crystal	symmetry	case	method	remark	result	lab value
CdMg₂	I4₁/amd	-	DFT (r2SCAN)	-	formation enthalpy -0.07 eV/atom	-
H₃O₅LiS	R3	-	DFT-PBEsol	-	volume 12.1 Å³ per atom	-
BI₃	P6₃/mmc	-	r2SCAN+D4	-	formation enthalpy -0.01 eV/atom	BI3 (P63/m): formation enthalpy = -0.123 eV/atom (hydrolysis solution calorimetry)
NiCr2Se3S	Cm	-	DFT (r2SCAN)	-	highest hole effective mass in any crystal direction 1.52 m0; vertical energy spacing from the valence band edge to the next band below 0.08 eV; smallest splitting between the lowest and next conduction bands near the conduction band minimum 0.17 eV; smallest energy separation to the next band among states near the valence band maximum 0.00 eV	-
PdO₂	Pnnm	temperature: 300	DFT (r2SCAN)	-	τ_4ph⁻¹/τ_tot⁻¹ for heat-carrying modes (r2SCAN-BTE, T = 300 K) 3 %; phonon mean free path at which the normalized cumulative κ_L reaches 0.5 (BTE with r2SCAN, T = 300 K) 118.0 nm	-
Pd₂YB₂C	I4/mmm	-	DFT (r2SCAN)	-	electron-phonon resistivity at 300 K 61.2 μΩ cm	-
SnAs2S	P21/m	-	r2SCAN+rVV10	-	formation enthalpy -0.25 eV/atom	-
AgTeS	P2₁3	-	isotropic Eliashberg theory in PBEsol	-	isotropic Migdal–Eliashberg critical temperature 5.4 K	-
ZnLaSbO	P4/nmm	-	DFT (r2SCAN)	-	calculated density 6.62 g/cm³; energy relative to competing phases -67 meV/atom; cohesive energy per atom 4.63 eV/atom	-
WHfB₂	Amm2	wavelength: 633, thickness: 10	PBEsol, from the optical spectrum	-	plasma frequency of the conduction electrons 3.47 eV	-
LaAcC4	C2/m	-	DFT (r2SCAN)	-	calculated density 6.34 g/cm³; energy relative to competing phases 5 meV/atom; cohesive energy per atom 6.60 eV/atom; D(E_F) 0.32 per eV per atom	-
CsTiF5	P4/m	-	DFT (r2SCAN)	without LO-TO splitting	highest optical phonon frequency at Γ 619 cm⁻¹	-
VSbO4	P21/m	-	r2SCAN+rVV10	without LO-TO splitting	highest optical phonon frequency at Γ 908 cm⁻¹	-
antiperovskite SnY₃C	-	-	r2SCAN, for the best-conducting or the mean polarisation	-	photon energy at which the imaginary part of the interband dielectric function reaches 1 (highest-conductivity polarization or polarization average) 0.61 eV	-
ordered Mg₀.₅Hg₀.₅Se	I4̄2d	-	DFT (r2SCAN)	-	calculated density 5.71 g/cm³; energy relative to competing phases 17 meV/atom; cohesive energy per atom 2.66 eV/atom	-
Ga₂Mn₂S₅	P3̄m1	-	hybrid DFT (HSE06)	-	calculated E_g 1.53 eV	band gap = 1.58 eV (powder, diffuse reflectance)